crystal; space group; system; functional; remark; result; experimental value
MgPb; P4/mmm; (110) surface, 15.7 Å thick; PW91; -; work function φ 3.82 eV; -
ordered WS₀.₅Se₁.₅; C2/m; freestanding sheet, thickness 1 layer; DFT (LDA); doubtful; EA 4.06 eV; -
trirutile-type MgO₆Ta₂; -; (001) surface, 18.4 Å thick; DFT-PBE; -; valence band maximum below the vacuum level 7.52 eV; -
face-centered cubic Ag; -; Cu_Ag, 1 of 27 replaced; PET-OMat-S (machine-learned potential); -; substitution energy 0.37 eV; -
Re2N; P63/mmc; neutral B interstitial, 24-atom cell; DFT-PBEsol; -; largest displacement magnitude among host-lattice atoms 0.155 Å; -
Cd₅S₆Zn; P3m1; neutral V_S (site 4 of 6), pure-element reservoirs, 48-atom supercell; revPBE+D3(BJ); doubtful: it includes the strain energy of another functional's geometry; formation energy 3.42 eV; -
InSn; C2/m; -; DFT (r2SCAN); -; average volume per atom 26.9 Å³/atom; -
Ni₂Pd; I4/mmm; -; MEAM (force field); -; average volume per atom 12.4 Å³/atom; -
WMnCo2P2; Pmn21; -; DFT (r2SCAN); -; "DOS within ~0.4 eV of E_F 0.461 states/eV per atom; spin polarization near the Fermi level -3.68 %; maximum local spin moment 3.229 Bohr magnetons"; -
ordered Hf₀.₅Ti₀.₅Si₂; F222; (110) surface, 4.3 Å thick; DFT-PBEsol; doubtful; work function φ 3.52 eV; -
2H-S₂Ta; -; freestanding sheet, thickness 1 layer; SevenNet-0 (machine-learned potential); doubtful: it includes the strain energy of another functional's geometry; formation energy from the elements -1.06 eV/atom; -
BiIn; P4/nmm; (001) surface, 5.0 Å thick; DFT (LDA); doubtful: it includes the strain energy of another functional's geometry; specific surface energy 0.36 J m⁻²; -
Mo₂W; Cmmm; (010) surface, 6.6 Å thick; r²SCAN+rVV10; -; work function φ 4.96 eV; -
HfTiO4; I-4m2; (100) surface, 3.9 Å film; optB88-vdW; doubtful: it includes the strain energy of another functional's geometry; specific surface energy 0.90 J m⁻²; -
Al₄GaInN₆; Cm; neutral V_Al (site 4 of 4), cell size N_atoms = 36; DFT-PBEsol; -; "total spin moment per cell 3 Bohr magnetons; maximum local spin moment 0.445 Bohr magnetons"; -
SSeW; C2/m; P_S (site 1 of 2), 1 of 8 replaced; r²SCAN+rVV10; doubtful: it includes the strain energy of another functional's geometry; substitution energy 1.89 eV; -
Hf2Zr2NbN5; R3m; P substituting for N (next to 3 Hf and 3 Nb), 1 in 20; r²SCAN+D3(BJ); -; substitution energy 2.44 eV; -
face-centered cubic Pt; -; (001) surface, 7.9 Å thick; DFT-PBE; -; DOS within ~0.2 eV of E_F 1.826 states/eV per atom; -
Al₂C₃Zr₅; R3̄m; neutral V_C (site 2 of 2), pure-element reservoirs, 30-atom supercell; PET-OMat-S (machine-learned potential); -; formation energy 2.84 eV; -
HfZr3N4; P-6m2; O substituting for N (next to 3 Hf and 3 Zr), 1 in 16; DFT (r2SCAN); -; "lattice parameter a 3.171 Å; cell parameter along the c axis 10.96 Å; average bond length at the dopant site (6 nearest neighbors) 2.322 Å; change in average atomic volume 0.008 %"; -
orthorhombic PtSi; -; -; DFT-PBEsol; doubtful: it includes the strain energy of another functional's geometry; formation energy from the elements -0.73 eV/atom; formation enthalpy = -120 kJ/mol (298.15 K)
ordered In₀.₅Ga₀.₅Se; -; freestanding sheet; hybrid DFT (HSE06); -; valence band maximum below the vacuum level 5.82 eV; -
BiSbTe3; C2/m; sheet, 1 layer; r²SCAN+rVV10; doubtful: it includes the strain energy of another functional's geometry; formation energy from the elements -0.14 eV/atom; -
HfPtSi; Pnma; neutral V_Si, cell size N_atoms = 24; DFT-PBE; -; "average outward breathing displacement of the defect's nearest neighbours -0.071 Å; largest displacement magnitude among host-lattice atoms 0.155 Å"; -
MoRuV₂; Fm3̄m; neutral v_Ru, pure-element reservoirs, 32-atom supercell; DFT-PBEsol; -; formation energy 3.78 eV; -
CrAu3; Pm-3m; (111) surface, 4.7 Å film; DFT-PBEsol; -; net magnetization 1.09 μB per atom; -
ordered PtGe₀.₂₅Si₀.₇₅; Pm; Cu_Pt (site 3 of 4), 1 of 16 replaced; DFT-PBEsol; -; "lattice parameter a 5.612 Å; b-axis length 3.619 Å; cell parameter along the c axis 5.956 Å; average bond length at the dopant site (10 nearest neighbors) 2.635 Å; change in average atomic volume -0.649 %"; -
BaSi; Cmcm; -; PBE+D3; -; "DOS within ~0.2 eV of E_F 0.334 states/eV per atom; ⟨v_F⟩ 2.875 10⁵ m/s"; -
CCsNO; Pnma; (100) surface, 11.7 Å thick; DFT-PBE; -; EA 1.41 eV; -
Ga3PAs2; P3m1; neutral P vacancy (site 2 of 2), 36-atom cell, from the pure elements; DFT (LDA); -; formation energy 3.35 eV; -
CHf₃N₂; P3̄m1; (101̄0) surface, 11.0 Å thick; DFT (LDA); -; DOS within ~0.2 eV of E_F 0.273 states/eV per atom; -
rock-salt CNb; -; (001) surface, 4.5 Å thick; DFT (r2SCAN); -; work function φ 3.28 eV; CNb (Fm-3m): work function = 3.8 eV